WRh3Ga2 in P4/mmm was studied in r2SCAN, where its V/N equals 13.8 Å³/atom.

Within r²SCAN+U, CeMn(AsO4)2 in I-4m2 is found to have a V/N of 12.9 Å³/atom.

Within r2SCAN, CdGe2O7Ra2 in #113 is found to have a V/N of 18.1 Å³/atom.

Within r²SCAN+U, Co2La7LiO16Sr in #1 is found to have a V/N of 13.4 Å³/atom.

Ni5Pt6W in #71 was studied in r2SCAN, where its V/N equals 13.4 Å³/atom.

Within r2SCAN, Ba8CuAg2 in C2/m is found to have a V/N of 44.4 Å³/atom.

Ag6In5La3 in #71 was studied in r2SCAN, where its V/N equals 23.8 Å³/atom.

Au2Zn4Zr3 in #12 was studied in r2SCAN, where its V/N equals 17.4 Å³/atom.

Within r2SCAN, Ag2Ca8Pt in #8 is found to have a V/N of 32.9 Å³/atom.

Pb(IO3)2 (lead iodate) in #60 was studied in r²SCAN+rVV10, where its V/N equals 15.4 Å³/atom.

Within r2SCAN, CsCu3S4Ti in #11 is found to have a V/N of 22.5 Å³/atom.

Within r2SCAN, C2PdTi3 in #194 is found to have a V/N of 12.2 Å³/atom.

Within r2SCAN, Ga4Ni3Y in #123 is found to have a V/N of 15.6 Å³/atom.

FeO24P6Sn2Ti3 in #1 was studied in r²SCAN+U, where its V/N equals 13.1 Å³/atom.

La8Sb5Se in #82 was studied in r²SCAN+rVV10, where its V/N equals 31.4 Å³/atom.

F6HgKZn in #163 was studied in r2SCAN, where its V/N equals 16.9 Å³/atom.

Within r²SCAN+rVV10, C2H6PONSCl2 in P-1 is found to have a V/N of 12.8 Å³/atom. Experimentally, it has a volume of 13.27 Å³/atom (143 K, diffraction).

Ba2GaIr2 in #15 was studied in r2SCAN, where its V/N equals 25.1 Å³/atom.

Al9Co3Y2 in #63 was studied in r2SCAN, where its V/N equals 15.5 Å³/atom. Experimentally, it has a volume of 15.83 Å³/atom (diffraction).

Within r²SCAN+rVV10, Ag5Cl6Fr in #12 is found to have a V/N of 24.8 Å³/atom.

GeNSr in #129 was studied in r2SCAN, where its V/N equals 18.6 Å³/atom.

CrVO4 (chromium vanadate) in #31 was studied in r²SCAN+U, where its V/N equals 9.9 Å³/atom. Measurements on CrVO4 (Cmcm) find a volume of 11.38 Å³/atom (diffraction).

orthorhombic perovskite O3PrRh was studied in r2SCAN, where its V/N equals 12.4 Å³/atom. Experimentally, it has a volume of 12.13 Å³/atom (294 K, diffraction).

AgBSe2 in #4 was studied in r2SCAN, where its V/N equals 22.6 Å³/atom.